First-principles data

crystal  symmetry  system  method  remark  result  experiment
Rb₂V₂BrCl₅  #38  -  HSE06  not the ground state; doubtful: it includes the strain energy of another functional's geometry  E_mix (ref. RbVBr₃ and RbVCl₃, both P63/mmc) 18.96 meV atom⁻¹  -
Mo₆RuAg  #200  -  r²SCAN  -  unit-cell edge length a 4.994 Å; D_calc 10.46 g/cm^3; nearest-neighbor distance averaged over all atoms 2.506 Å  -
O3-NaCoO₂  #166  (0001) biaxial strain, ε = +1%  PBEsol  doubtful  theoretical band-gap energy 0.9 eV  -
Sr₃ZrAl₂O₉  #164  -  MS-B86bl  -  formation energy per atom -2.7 eV/atom  -
Zn₂ZrN₂  #164  same cell size and shape as Mg₂ZrN₂  r²SCAN  -  nearest-neighbor distance averaged over all atoms 2.269 Å; Zn-site bond length averaged over the 3 nearest neighbours 2.330 Å  -
CdZn₇S₅Se₃  #156  -  r²SCAN+rVV10  -  electron effective mass 0.17 m₀  -
BiSbNb₂O₈  #82  -  MS-B86bl  -  mean atomic volume 13 Å³ per atom  -
zinc-blende CdS  F-43m  +3% shear strain between [110] and [001]  r²SCAN  -  nearest-neighbor distance averaged over all atoms 2.544 Å; shortest S–X distance (X in the first shell) 2.544 Å; longest S bond length in the first coordination shell 2.552 Å  -
Be₂CuScTe₄  #121  -  r²SCAN  -  orientationally averaged effective hole mass (harmonic average) 0.740 m₀  -
TiCu₄Al  #65  -  MACE-MPA-0 (machine-learned potential)  -  mean atomic volume 13 Å³ per atom  -
SrCaAlNbO6  F-43m  -  MACE-MPA-0 (machine-learned potential)  -  mean atomic volume 12 Å³ per atom  -
ordered Ga₀.₁₂₅Al₀.₈₇₅N  #156  -  HISS+SOC  -  theoretical band-gap energy 5.8 eV  -
GaAl2N3  Imm2  -0.75% uniaxial strain along [001]  HSE06  -  theoretical direct gap E_g,dir 4.636 eV  GaAl2N3 (alloy, P63mc): band gap 4.87 eV (film, optical transmittance and reflectance)
Pb2MnTeO6  Fm-3m  on the lattice of Ba2MnTeO6  HSE12  -  theoretical band-gap energy 3.3 eV  -
Ta₃W₆Ti₂Nb  #71  -  rVV10  doubtful: it includes the strain energy of another functional's geometry  formation energy per atom 0.0 eV/atom  -
Cu2Al2SeSTe2  C2  +3% uniaxial strain along [010]  SevenNet-0+D3(BJ) (machine-learned potential)  -  mean atomic volume 23 Å³ per atom  -